{"compound": "Ag2Ga3LiO6", "space_group": "No. 12", "method": "PBEsol", "remark": "without LO-TO splitting", "highest zone-center phonon [cm⁻¹]": 672}
{"compound": "ThCr2Si2-type As2BaRh2", "method": "LDA", "remark": "doubtful: it includes the strain energy of another functional's geometry", "formation energy [eV per atom]": -0.81}
{"compound": "zinc-blende ZnSe", "space_group": "F-43m", "method": "rSCAN", "volume [Å³ per atom]": 22.7, "experiment": "volume = 22.76 Å³/atom (diffraction)"}
{"compound": "NbS5V", "space_group": "No. 11", "method": "optB88-vdW", "remark": "doubtful: it includes the strain energy of another functional's geometry", "energy of mixing from V2S5 and Nb2S5 in the P21/m structure [meV/atom]": 15.83}
{"compound": "AgLa2Mg", "space_group": "No. 38", "method": "PBEsol", "density [g/cm³]": 6.211, "mean distance to the nearest neighbour [Å]": 3.102, "lattice constant a [Å]": 4.924, "lattice constant b [Å]": 3.493, "lattice constant c [Å]": 12.74, "mean distance from the La site to its 7 nearest neighbours [Å]": 3.339}
{"compound": "Hg4SnPb3S4", "space_group": "P3m1", "method": "PBEsol", "elastic constant C44 [GPa]": 15.74, "highest zone-centre vibration of the computed cell [cm⁻¹]": 215.4, "energy of mixing from HgSnS and HgPbS in the P3m1 structure [meV/atom]": -5.128, "Poisson's ratio (Hill average)": 0.327, "longitudinal speed of sound in a polycrystal [km/s]": 2.288, "transverse speed of sound in a polycrystal [km/s]": 1.161}
{"compound": "GaRh2Ti", "space_group": "No. 139", "method": "mBEEF", "volume [Å³ per atom]": 13.9}
{"compound": "CuRu2", "space_group": "No. 187", "system": "constrained to the Ru2Rh lattice", "method": "r²SCAN", "remark": "without LO-TO splitting", "highest zone-center phonon [cm⁻¹]": 271}
{"compound": "HfPdCuGa2", "space_group": "I-4m2", "system": "on the lattice of HfPdCuSi2", "method": "BEEF-vdW", "density of states within about 0.2 eV of the Fermi level [states/eV per atom]": 0.621}
{"compound": "CuGa3Sc2", "space_group": "No. 156", "method": "HISS", "computed band gap [eV]": 0.00}
{"compound": "Ti2RuMoN4", "space_group": "P-6m2", "method": "HSE12+SOC", "computed band gap [eV]": 0.00}
{"compound": "ordered CdSe0.8Te0.2", "space_group": "No. 139", "method": "PET-MAD-S 1.6 (machine-learned potential)", "lowest optical phonon at the zone centre (negative if imaginary) [cm⁻¹]": 24.83}
{"compound": "Mn2CSb", "space_group": "P63/mmc", "method": "PBEsol+DMFT", "largest lasting moment of a d shell in the paramagnet [μB]": 1.832, "largest instantaneous moment of a d shell [μB]": 2.605, "mass enhancement of the quasiparticles": 3.631}
{"compound": "La2Se3", "space_group": "No. 164", "method": "r²SCAN", "volume [Å³ per atom]": 30.4}
{"compound": "Rh3Sb", "space_group": "No. 139", "method": "HSE06", "density of states within about 0.2 eV of the Fermi level [states/eV per atom]": 1.027, "mean Fermi velocity [10⁵ m/s]": 3.211}
{"compound": "Ba2SiZn3", "space_group": "No. 187", "method": "PBEsol", "elastic constant C33 [GPa]": 54.32, "elastic constant C44 [GPa]": 9.72, "Drude plasma energy (mean over directions) [eV]": 3.614, "Drude plasma energy (in the basal plane) [eV]": 4.166, "Drude plasma energy (along c) [eV]": 2.115, "resistivity times mean free path, ρλ (mean over directions) [10⁻¹⁶ Ω m²]": 20.30}
{"compound": "Ta2WMoN4", "space_group": "Pmm2", "method": "HSE06", "remark": "doubtful: it includes the strain energy of another functional's geometry", "formation energy [eV per atom]": -0.70}
{"compound": "CsRb3Br8", "space_group": "Cm", "method": "Hartree-Fock", "remark": "doubtful: it includes the strain energy of another functional's geometry", "energy of mixing from CsBr2 and RbBr2 in the C2/m structure [meV/atom]": 1.693}
{"compound": "CsF6Os", "space_group": "No. 148", "system": "uniaxial [1-100] strain of +3%", "method": "r²SCAN0", "largest spin moment on one atom [μB]": 2.396}
{"compound": "AuPdSc2", "space_group": "No. 123", "method": "r²SCAN", "density of states within about 0.2 eV of the Fermi level [states/eV per atom]": 0.696, "mean Fermi velocity [10⁵ m/s]": 5.587, "Drude plasma energy (mean over directions) [eV]": 6.178, "Drude plasma energy (in the basal plane) [eV]": 6.056, "Drude plasma energy (along c) [eV]": 6.414, "resistivity times mean free path, ρλ (mean over directions) [10⁻¹⁶ Ω m²]": 8.556}
{"compound": "HfTe2", "space_group": "P63mc", "system": "+2% biaxial strain in the (0001) plane", "method": "r²SCAN+rVV10", "remark": "without LO-TO splitting", "highest zone-center phonon [cm⁻¹]": 181}
{"compound": "La2Ni2Sn", "space_group": "No. 71", "system": "constrained to the La2Pd2Sn lattice", "method": "r²SCAN", "density of states within about 0.2 eV of the Fermi level [states/eV per atom]": 0.494, "Drude plasma energy (mean over directions) [eV]": 2.520, "resistivity times mean free path, ρλ (mean over directions) [10⁻¹⁶ Ω m²]": 33.88}
{"compound": "Cu3La6Ni", "space_group": "No. 38", "system": "uniaxial [010] strain of -0.5%", "method": "vdW-DF3-opt2", "density of states within about 0.2 eV of the Fermi level [states/eV per atom]": 1.093}
{"compound": "TaVMn4Ga2", "space_group": "I4/mmm", "method": "r²SCAN+rVV10", "remark": "doubtful", "volume [Å³ per atom]": 14.0}
{"compound": "Pb3S2Se", "space_group": "No. 15", "system": "under biaxial strain of -2.4% in the (001) plane", "method": "HSE06", "computed band gap [eV]": 0.41}
{"compound": "IrPtRh2", "space_group": "No. 139", "method": "LDA", "density of states within about 0.2 eV of the Fermi level [states/eV per atom]": 1.190, "mean Fermi velocity [10⁵ m/s]": 4.468}
{"compound": "FHOZn", "space_group": "No. 62", "system": "shear strain of +1.5% between the [100] and [010] directions", "method": "PBEsol", "remark": "without LO-TO splitting", "highest zone-center phonon [cm⁻¹]": 3419}
{"compound": "CaCdO2", "space_group": "No. 166", "method": "PBEsol", "formation energy [eV per atom]": -2.08}
{"compound": "AlAu2Cu9", "space_group": "No. 164", "method": "PBEsol", "formation energy [eV per atom]": -0.08}
{"compound": "C2InNb4P", "space_group": "No. 187", "method": "PET-MAD-S 1.6 (machine-learned potential)", "remark": "without LO-TO splitting", "highest zone-center phonon [cm⁻¹]": 573}
{"compound": "BrCl4Fr2Na3", "space_group": "No. 8", "method": "PBEsol", "shear modulus (Hill average) [GPa]": 8.39, "Young's modulus (Hill average) [GPa]": 21.78, "highest zone-centre vibration of the computed cell [cm⁻¹]": 201.4, "energy of mixing from Fr2Na3Br5 and Fr2Na3Cl5 in the C2/m structure [meV/atom]": 3.181, "Poisson's ratio (Hill average)": 0.299, "longitudinal speed of sound in a polycrystal [km/s]": 2.729}
{"compound": "O3PtZn", "space_group": "No. 161", "method": "PBEsol", "elastic Debye temperature [K]": 437.6}